DFT results

LDA gives monoclinic zirconium dioxide (P21/c, monoclinic) (under biaxial strain of +3% in the (001) plane, other dimensions fixed) a calculated direct gap Eg,dir of 3.469 eV. As measured, unstrained ZrO2 (monoclinic, P21/c) has a smallest direct gap of 5.3 eV (electron energy loss spectroscopy). LDA gives ordered W0.5Mo0.5S0.25Se1.75 (P3m1, trigonal) a calculated direct gap Eg,dir of 1.206 eV. PBEsol+D3(BJ) gives indium monotelluride (InTe) (P63/mmc, hexagonal) ((0001) biaxial strain, ε = -1.2%) a calculated direct gap Eg,dir of 0.617 eV. When InTe (P63/mmc) is measured, the band gap is 1.8 eV (film, 2 layers, scanning tunnelling spectroscopy). HSE06 predicts that Hf2O8ScTa (I-4, tetragonal) (under biaxial strain of +3% in the (001) plane, other dimensions fixed) has a calculated direct gap Eg,dir of 5.349 eV.